Calculated properties

InGa₅P₆ (P3m1), neutral In_P (site 5 of 6), vs. pure elements, 36 atoms/cell by PET-OMat-S+D3(BJ) (machine-learned potential) → formation enthalpy 2.91 eV
beta-Li₃PO₄, Mn_Li (site 1 of 2), x_Mn = 16.7% by HSE06 → total spin magnetic moment of the cell 4 μB
InGe₂NbO₈ (I4̄m2) by PBEsol → electron band mass 1.30 m0
InSbSTe₂ (R3m) by r²SCAN+rVV10 (remark: doubtful: it includes the strain energy of another functional's geometry) → formation enthalpy -0.33 eV/atom
FeRu (P4/mmm) by PET-OMat-S (machine-learned potential) → arithmetic mean of the Voigt and Reuss shear moduli 131.5 GPa, E_VRH 287.7 GPa, mixing enthalpy (reference states: Ru and Fe, both in space group Fm3̄m) 51.89 meV atom⁻¹, ν_VRH 0.094, polycrystalline longitudinal sound velocity 5.247 km/s, aggregate shear-wave velocity V_S 3.512 km/s
Sn₂CdSeTe₂(010) (P2₁/m), film thickness 8.8 Å by LDA → calculated direct gap E_g,dir 0.969 eV
MoFeGa₂Ge₂ (P4̄m2) by r²SCAN → electronic density of states near the Fermi level (within about 0.4 eV) 0.351 states/eV per atom, DOS spin polarization near E_F -40.50 %, largest local magnetic moment (spin contribution) 2.171 μB
ordered PbHf₀.₅Ti₀.₅O₃ (I4mm) by r²SCAN → cell length a 5.671 Å, unit-cell edge length c 8.318 Å
CdCl₂ (P4̄m2), nanosheet, N = 4 layers by r²SCAN+D3(BJ) → ionization energy 8.19 eV
NiCo₂SiGe(112̄0) (P6̄m2), film thickness 3.8 Å by vdW-DF (remark: doubtful: it includes the strain energy of another functional's geometry) → specific surface energy 1.43 J m-2
ordered AlP₀.₅Sb₀.₅(010) (Cm), film thickness 10.4 Å by LDA → EA 4.54 eV
ordered In₀.₅Al₀.₅N(112̄0) (R3m), film thickness 9.9 Å by PBEsol → specific surface energy 1.53 J m-2
ordered Cd₀.₅Hg₀.₅S₀.₅Se₀.₅ (P3m1), neutral Seᵢ, vs. pure elements, 36 atoms/cell by SevenNet-0 (machine-learned potential) → formation enthalpy 1.05 eV
ordered In₀.₈Al₀.₂As(100) (I4̄m2), film thickness 8.5 Å by PBEsol → calculated energy band gap 0.93 eV
ZrMo₂ (I4₁/amd), neutral V_Zr, (001) biaxial strain ε = -0.8%, 24-atom cell, Zr-rich limit by r²SCAN (remark: doubtful: it includes the strain energy of another functional's geometry) → formation enthalpy 5.46 eV
Pb2SnS3 (P21/m), (010) surface, 8.4 Å film by TPSS → EA 3.15 eV
CuSnO₂ (P4mm), nanosheet, N = 3 layers by PBEsol (remark: doubtful) → electronic density of states near the Fermi level (within about 0.2 eV) 0.385 states/eV per atom
Ti4C3N (Pm-3m), Zr substituting for Ti (next to 4 C and 2 N), 1 in 16 by PBEsol → electronic density of states near the Fermi level (within about 0.4 eV) 0.240 states/eV per atom
ordered Cd₀.₅Zn₀.₅S(101̄0) (P6₃mc), film thickness 10.4 Å by PBE → avg. NN distance r_NN 2.364 Å, distance between the top and bottom atomic planes of the slab 9.448 Å, shortest interatomic distance 2.284 Å
NaSbSeTe (R3m), (11-20) surface, 8.4 Å film by PBEsol → specific surface energy 0.33 J m-2
Cs₂PdHgICl₅ (I4mm) by HSE06@PBE → calculated energy band gap 2.26 eV
Sn₂CGe(112̄0) (R3m), film thickness 3.9 Å by LDA → specific surface energy 0.67 J m-2
Ti, (0001) slab, around 12 angstroms thick, outermost titanium swapped out for tantalum by PBE → electronic density of states near the Fermi level (within about 0.2 eV) 1.064 states/eV per atom
YSc4N5 (Immm) by PBE → calculated HOMO-LUMO gap 0.020 eV
AlBN₂ (R3m), neutral V_Al, vs. pure elements, 28 atoms/cell by MACE-MPA-0 (machine-learned potential) → formation enthalpy 5.29 eV
ordered Hf₀.₅Zr₀.₅Ge₀.₅Si₀.₅O₄ (I4̄), neutral Zr_Hf, vs. pure elements, 48 atoms/cell by revPBE (remark: doubtful: it includes the strain energy of another functional's geometry) → formation enthalpy 0.26 eV
ZrSi4GeN8 (I-4) by PBEsol (remark: doubtful) → harmonic mean of the directional hole effective masses 2.196 m0
Ga₂BAl₃N₆ (P31m) by PET-MAD-S 1.6 (machine-learned potential) → arithmetic mean of the Voigt and Reuss shear moduli 138.4 GPa, E_VRH 339.5 GPa, maximum zone-centre vibrational frequency of the computational cell 828.6 cm-1, mixing energy relative to GaAlN₂ and BAlN₂ in the P3m1 structure -32.96 meV atom⁻¹, ν_VRH 0.226, Vickers hardness (empirical model) 20.90 GPa
Ta₂NbSi₆ (C222), neutral Si_Ta, vs. pure elements, 36 atoms/cell by PET-OMat-S (machine-learned potential) → formation enthalpy 4.38 eV
Li₃LaCSe (P3m1) by PBE → cell length a 4.042 Å, unit-cell edge length c 6.819 Å, ρ_calc 4.315 g/cm^3, avg. NN distance r_NN 2.394 Å, shortest interatomic distance 2.188 Å
cubic Ti₂C, neutral Cᵢ, 24-atom supercell by vdW-DF-C09 → electronic density of states near the Fermi level (within about 0.4 eV) 0.512 states/eV per atom
Zr₅GaSn₃ (P6₃/mcm) by LDA → volume 20.3 Å³/atom [experiment: volume = 21.21 Å³/atom (diffraction)]